Computed values

We ran HSE06 hybrid DFT on AgCd2BO4 in I-42m (same cell size and shape as AgZn2BO4) and found that its calculated band gap Eg is 1.75 eV.

We ran HSE06 hybrid DFT on TaMoAu in Cmmm (remark: doubtful: the cell and its end members may not have kept one structure) and found that its mixing enthalpy with respect to Fmmm Ta2Au and Fmmm Mo2Au is -112.1 meV per atom.

When PdSn in P63/mmc is calculated with r2SCAN meta-GGA, the intrinsic resistivity at 300 K is 12.4 micro-ohm cm.

We ran HSE06 hybrid DFT on Zr2CuHg in P4/mmm (remark: without LO-TO splitting) and found that its top zone-centre optical mode is 162 cm^-1.

We ran r2SCAN meta-GGA on AuHg2GaTe4 in I-42m and found that its crystallographic density Dx is 7.480 g cm⁻³, its mean NN distance is 2.715 Å, its lattice parameter a is 6.395 Å, its lattice constant c is 12.79 Å and its mean bond length between the Au site and its 4 nearest neighbours is 2.749 Å.

When TiRh4 in I4/m is calculated with r2SCAN meta-GGA, the volume per atom is 14.0 Å^3/atom.

We ran HSE06 hybrid DFT on CsRbSe in F-43m and found that its volume per atom is 47.3 Å^3/atom.

When Mg2PbS3 in P-3m1 is calculated with PET-OMat-S (machine-learned potential), the lowest optical phonon frequency at Γ (imaginary shown as negative) is 67.67 cm^-1.

We ran sX-LDA on RbHI2 in I4/mcm and found that its calculated lowest direct band-gap energy E_dir is 4.434 eV and its directionally averaged hole effective mass (harmonic mean) is 0.743 m_e.

We ran HSE06 hybrid DFT on Co2In2Ge in P-3m1 and found that its lowest optical phonon frequency at Γ (imaginary shown as negative) is 136.5 cm^-1.

We ran r²SCAN+D4 on ordered BaSe0.25Te0.75 in Pmmm and found that its volume per atom is 41.8 Å^3/atom.

We ran DFT (PBEsol) on Sc2CS in R3m (+2% (0001) biaxial strain) and found that its lowest optical phonon frequency at Γ (imaginary shown as negative) is 204.8 cm^-1.

We ran r2SCAN meta-GGA on TlCdInBr6 in P312 and found that its directionally averaged hole effective mass (harmonic mean) is 0.760 m_e.

We ran DFT (PBEsol) on AuBiF4 in I4_1/amd (remark: without LO-TO splitting) and found that its top zone-centre optical mode is 397 cm^-1.

When VNb2Mo5 in I4/mmm is calculated with DFT (PBEsol), the elastic modulus C33 is 436.7 GPa, the elastic modulus C44 is 78.04 GPa, the Poisson's ratio (Hill) is 0.323, the longitudinal sound speed in the polycrystalline material is 6.293 km s⁻¹, the isotropic aggregate VS is 3.218 km s⁻¹ and the Debye temperature (elastic) is 430.6 K.

As measured, Ni0.5Pt0.5 (alloy, Fm-3m) has an ordered moment of 0.28 μB (for Ni, magnetic diffuse neutron scattering). We ran r2SCAN meta-GGA on PtNi in R-3m and found that its near-Fermi-level density of states (DOS, window half-width ≈ 0.2 eV) is 0.618 states/eV per atom, its mean Fermi speed is 5.454 10⁵ m/s, its spin polarisation of the electronic states near the Fermi level is -42.61 % and its maximum site-projected spin moment is 0.984 μB.

We ran EAM (force field) on WAl in P4/mmm (on the lattice of TiAl) (remark: without LO-TO splitting) and found that its top zone-centre optical mode is 274 cm^-1.

We ran PET-OMat-S (machine-learned potential) on Zn5NiO6 in C2/m (+3% shear strain between [100] and [010]) and found that its total energy per atom referenced to zero strain is 1.863 meV per atom and its shear stress is 2.013 GPa.

We ran HSE06+D3(BJ) on orthorhombic black P ([100]–[001] shear strain: +1.5%) and found that its lowest optical phonon frequency at Γ (imaginary shown as negative) is 71.04 cm^-1.

When Fr6H2BrCl3 in Cm is calculated with DFT (PBEsol), the volume per atom is 40.9 Å^3/atom.

When MnRu2Al in R-3m is calculated with PBEsol+SOC, the net spin moment is 0.00 μ_B/atom.

We ran LAK on Cd2PAt in I-42d (remark: doubtful: it includes the strain energy of another functional's geometry) and found that its ΔEf is -0.50 eV/atom.

We ran PET-OMat-S (machine-learned potential) on RbScTe2 in R-3m and found that its elastic modulus C44 is 18.51 GPa, its Poisson's ratio (Hill) is 0.248, its longitudinal sound speed in the polycrystalline material is 3.375 km s⁻¹, its isotropic aggregate VS is 1.953 km s⁻¹ and its Debye temperature (elastic) is 197.8 K.

When unstrained AuCu (P4/mmm) is measured, the volume is 14.39 Å³/atom (diffraction). We ran N12 on L10 AuCu in P4/mmm (-2.4% uniaxial strain along [001]) and found that its volume per atom is 14.5 Å^3/atom.

When MgRuO4F in C2/m is calculated with DFT (PBEsol), the lowest optical phonon frequency at Γ (imaginary shown as negative) is -33.19 cm^-1.

We ran SevenNet-l3i5 (machine-learned potential) on Lu2InSn3O6 in C2/m and found that its volume per atom is 16.1 Å^3/atom.

When LiBiF6 in P312 is calculated with r2SCAN meta-GGA (remark: doubtful), the directionally averaged hole effective mass (harmonic mean) is 3.712 m_e.

We ran HSEsol on CaYCuGa in F-43m and found that its elastic modulus C44 is 47.87 GPa, its Poisson's ratio (Hill) is 0.265, its longitudinal sound speed in the polycrystalline material is 4.550 km s⁻¹, its isotropic aggregate VS is 2.574 km s⁻¹ and its Debye temperature (elastic) is 304.0 K.

When HfVTi2N4 in Pmm2 is calculated with OFR2, the near-Fermi-level density of states (DOS, window half-width ≈ 0.2 eV) is 0.543 states/eV per atom.

When CuHg2AlS4 in I-42m is calculated with DFT (PBEsol) (remark: without LO-TO splitting), the top zone-centre optical mode is 407 cm^-1.

In experiments on LaSb2 (Cmce), the formation enthalpy is -276 kJ/mol (300 K, direct-reaction isoperibol calorimetry). We ran DFT (PBEsol) on LaSb2 in P2_1/c and found that its ΔEf is -0.90 eV/atom.

When Sc4S in R-3m (at 0.5 GPa) is calculated with HSE06 hybrid DFT, the volume per atom is 22.6 Å^3/atom.